Simulation summary

CSi5 (space group P3m1) / GFN1-xTB (tight binding) / bulk modulus 92 GPa
Al3LuO6 (space group R3) / GGA-PBE / bulk modulus 188 GPa
In4AgNi (space group I422) / GGA-PBE / bulk modulus 66 GPa
Co3Pd3GeSi2 (space group P-6) / MACE-MPA-0 (machine-learned potential) / bulk modulus 176 GPa
rocksalt zirconium mononitride / r²SCAN / bulk modulus 265 GPa; vs lab value: bulk modulus 248 GPa
Fe2SbTe (space group P-6m2) / GGA-PBEsol / bulk modulus 123 GPa
Ga4PAs2Sb (space group P3m1) / PET-MAD-S 1.6 (machine-learned potential) / bulk modulus 63 GPa
α-lead monoxide (space group P4/nmm) / optB88-vdW / bulk modulus 29 GPa; vs lab value: bulk modulus 23.1 GPa (powder, high-pressure X-ray diffraction)